{"compound": "Ir1 Si1", "space_group": "Pm-3m", "system": "in the CoSi lattice", "method": "r2SCAN meta-GGA", "density of states within about 0.2 eV of the Fermi energy [states/eV per atom]": 0.880, "Fermi-surface average of vF [10⁵ m/s]": 4.167, "stiffness matrix element C12 [GPa]": 905.6, "stiffness matrix element C44 [GPa]": 282.3}
{"compound": "hcp Ru", "space_group": "P63/mmc", "system": "+0.75% uniaxial strain along [11-20]", "method": "OFR2", "volume [Å³/atom]": 13.4, "experimental value": "unstrained Ru (P63/mmc): volume = 13.55 Å³/atom (diffraction)"}
{"compound": "As1 Bi1 La2", "space_group": "P4/mmm", "system": "at 1.5 GPa", "method": "SCAN+rVV10", "theoretical band gap [eV]": 0.00}
{"compound": "Cd1 O7 Si2 Sn1", "space_group": "C2", "method": "DFT (PBEsol)", "E_form [eV per atom]": -2.20}
{"compound": "Pb1 V5", "space_group": "Cmmm", "method": "N12", "volume [Å³/atom]": 14.6}
{"compound": "Al2 Co6 Fe3 In1", "space_group": "Immm", "system": "[100] axis strained uniaxially by -2.25%", "method": "DFT (PBEsol)", "lattice constant a [angstrom]": 3.939, "b [angstrom]": 5.844, "c-axis lattice parameter [angstrom]": 12.07, "density [g/cc]": 8.245, "⟨dNN⟩ [angstrom]": 2.416, "minimum first-shell distance around In [angstrom]": 2.518}
{"compound": "1T-NbSe2", "system": "[11-20] axis strained uniaxially by -1.2%", "method": "r2SCAN+D3(BJ)", "average lateral strain [%]": 0.264}
{"compound": "Hf6 Sb2 V1", "space_group": "P-62m", "system": "at 6 GPa", "method": "HSE06 hybrid DFT", "density of states within about 0.2 eV of the Fermi energy [states/eV per atom]": 0.511}
{"compound": "HgCd2S2Se", "space_group": "P3m1", "method": "HSE06 hybrid DFT", "theoretical direct gap Eg,dir [eV]": 0.964}
{"compound": "Nb2 Se8 Ti1 W1", "space_group": "Pmm2", "method": "HSE06+D3(BJ)", "remark": "doubtful: it includes the strain energy of another functional's geometry", "E_form [eV per atom]": -0.90}
{"compound": "N1 Nb1 O5", "space_group": "P4/nmm", "method": "DFT (PBEsol)", "volume [Å³/atom]": 10.6}
{"compound": "Co1 Pd1 S2", "space_group": "P-6m2", "method": "DFT (PBEsol)", "E_form [eV per atom]": -0.27}
{"compound": "Al6 As1 Ga2 N4 Sb3", "space_group": "Cm", "system": "[010] axis strained uniaxially by +1.5%", "method": "optB88-vdW", "density of states within about 0.4 eV of the Fermi energy [states/eV per atom]": 0.202}
{"compound": "Ni6 Ti7", "space_group": "R-3m", "method": "PET-OMat-S (machine-learned potential)", "VRH shear modulus G [GPa]": 67.98, "E_VRH [GPa]": 176.5, "stiffness matrix element C11 [GPa]": 263.9, "stiffness matrix element C12 [GPa]": 93.44, "stiffness matrix element C13 [GPa]": 88.91, "stiffness matrix element C33 [GPa]": 242.4}
{"compound": "Mn5 W4", "space_group": "P-3m1", "method": "MS-PBEl", "net magnetic moment μ [μB per atom]": 0.22}
{"compound": "Al1 As8 Ga3 In4", "space_group": "P-4m2", "system": "[110] axis strained uniaxially by -1.5%", "method": "MACE-MPA-0 (machine-learned potential)", "strain energy per atom [meV atom⁻¹]": 0.670, "applied uniaxial stress (σ > 0 for tension) [GPa]": -0.519}
{"compound": "Fe4 Ge4 Hf2 Ta1", "space_group": "Immm", "method": "DFT (PBEsol)", "density [g/cc]": 11.14, "⟨dNN⟩ [angstrom]": 2.448, "lattice constant a [angstrom]": 3.821, "b [angstrom]": 6.478, "c-axis lattice parameter [angstrom]": 12.66, "average distance from the Ta site to its 6 nearest neighbors [angstrom]": 2.698}
{"compound": "BiTe", "space_group": "Fm-3m", "method": "BEEF-vdW", "remark": "doubtful", "Fermi-surface average of vF [10⁵ m/s]": 10.87}
{"compound": "Cu1 Sb1 Te1", "space_group": "Pmn2_1", "method": "MACE-MPA-0 (machine-learned potential)", "remark": "without LO-TO splitting", "highest optical phonon frequency at Γ [cm-1]": 146}
{"compound": "Al3 As6 Ga4 In1 P2", "space_group": "Cm", "method": "HSE12", "theoretical direct gap Eg,dir [eV]": 2.047}
{"compound": "ordered Cd0.25Hg0.75Te", "space_group": "Pmn2_1", "method": "r2SCAN meta-GGA", "lattice constant a [angstrom]": 9.287, "b [angstrom]": 8.033, "c-axis lattice parameter [angstrom]": 7.625, "density [g/cc]": 7.149, "⟨dNN⟩ [angstrom]": 2.844, "minimum first-shell distance around Te [angstrom]": 2.842}
{"compound": "B2 Ni3", "space_group": "Immm", "system": "[001] axis strained uniaxially by -2%", "method": "r2SCAN meta-GGA", "volume [Å³/atom]": 8.3}
{"compound": "Sc4Ag2LiAl", "space_group": "R-3m", "method": "r2SCAN+SOC", "density of states within about 0.2 eV of the Fermi energy [states/eV per atom]": 0.855}
{"compound": "B1 Fe1 Y1", "space_group": "P4/nmm", "system": "biaxial ε∥ = +2%, (001) plane", "method": "MS1", "remark": "doubtful: it relaxed to a cell whose proportions differ from the given one's by over 8%", "net magnetic moment μ [μB per atom]": 0.52}